Computed values

| crystal | space group | functional | volume [Å³ per atom] | experiment |
|---|---|---|---|---|
| NNbO₇Rb₄Sr₂Zr | Pc, #7 | r2SCAN+rVV10 | 16.9 | - |
| Ba₄F₂Nb₁₀O₁₇Zr₂ | I4/mmm, #139 | r2SCAN | 14.2 | - |
| perovskite LaNO₂Zr | - | r2SCAN | 14.1 | - |
| Sc3Rh4Al | R-3m | r2SCAN | 15.7 | - |
| neodymium hafnate pyrochlore | - | r2SCAN | 13.8 | - |
| HfZrTeSe3 | C2/m | HSE06 | 29.8 | - |
| Zr9Sn4N6 | R-3m | r2SCAN | 15.9 | - |
| TaZnGa₂ intermetallic | I4̄m2, #119 | r2SCAN | 15.5 | - |
| LaCu2In | Fm-3m | PBEsol | 19.4 | volume = 20.04 Å³/atom (diffraction) |
| Hf₃Bi₂N₂ (hafnium bismuth nitride) | R3̄m, #166 | r2SCAN+D4 | 18.3 | - |
| Li31MnO8SeCl15 | P4mm | PBE0 | 13.5 | - |
| Y₂Ni₁₇ intermetallic | R3̄m, #166 | r2SCAN | 12.2 | - |
| Pt₈Al intermetallic | P3̄1m, #162 | r2SCAN | 15.1 | - |
| Sc₈N₇ (scandium nitride) | Fm3̄m, #225 | r2SCAN | 12.2 | - |
| Ni3RhPt2 | P2/m | r2SCAN | 12.9 | - |
| Be₂S₃Sb₂Sr₄ | P3̄m1, #164 | r2SCAN+rVV10 | 25.5 | - |
| HfTi2N3 | P-3m1 | r2SCAN | 10.2 | - |
| Ba₃FeW₂O₁₂ (barium iron tungsten oxide) | C2/c, #15 | r2SCAN+U | 16.4 | - |
| InCrNbO₇ (indium chromium niobium oxide) | Pca2₁, #29 | r2SCAN+rVV10 | 12.1 | - |
| CoGaAs (cobalt gallium arsenide) | R3̄m, #166 | PBEsol | 14.7 | - |
| BiO₃Sb | Pna2₁, #33 | r2SCAN | 17.7 | - |
| Ag₄Cd₂Al₃ intermetallic | R3m, #160 | r2SCAN | 17.4 | - |
| Hf₃Zr₆Pb₂C₆ (hafnium zirconium lead carbide) | P3̄1m, #162 | r2SCAN | 17.1 | - |
| Y₂Co₂BeSi (yttrium cobalt beryllium silicide) | C2/m, #12 | r2SCAN | 15.6 | - |